Calculated properties

Experimentally, Na2S2 (P-62m) has a formation enthalpy of -94.9 kcal/mol (298 K).
Q: What does r2SCAN give for alpha-Na2S2 in P-62m?
A: The energy of formation is -1.00 eV per atom.

Q: What does HSEsol give for MgLi₂GeSe₄ in I4̄?
A: The volume is 23.8 Å³ per atom.

Q: What does r2SCAN+rVV10 give for Ca7MgN in F-43m?
A: The volume is 32.9 Å³ per atom.

Measurements on SnAuY (P63mc) find a volume of 22.87 Å³/atom (diffraction).
Q: What does LDA give for SnAuY in P6₃mc (compare: structure)?
A: The volume in LDA is 22.17 Å³ per atom and the formation energy in LDA is -0.928 eV per atom.

Task: estimate the r2SCAN+rVV10 result for BiAgBa₄Te₂ in I4/mmm.
Answer: energy of formation -1.36 eV per atom

Task: estimate the r2SCAN with spin-orbit coupling, self-consistent result for ThMnSi in P4/nmm.
Answer: self-consistent anisotropy constant K in r2SCAN 0.68 MJ/m³ and self-consistent anisotropy energy per magnetic atom in r2SCAN 0.265 meV

Q: What does PBEsol give for Zn₂CuTi₆ in I4/mmm?
A: The density is 5.77 g/cm³ and the states at Fermi level is 0.89 per eV per atom.

When CsH (Fm-3m) is measured, the band gap is 4.4 eV (at zero pressure).
Q: What does HSE06 give for CsH in P63/mmc?
A: The theoretical least direct gap is 3.14 eV.

Task: estimate the r2SCAN result for SnRh₂Li₆ in P6/mmm.
Answer: net moment 0.00 μB per atom

Task: estimate the r2SCAN result for Na3TiSb2 in Ibam.
Answer: net moment 0.00 μB per atom

Q: What does r2SCAN+U give for VMn₂O₄ in Pna2₁?
A: The volume is 12.1 Å³ per atom.

Q: What does r2SCAN give for MnMgAs in P4/nmm?
A: The energy of formation is -0.49 eV per atom.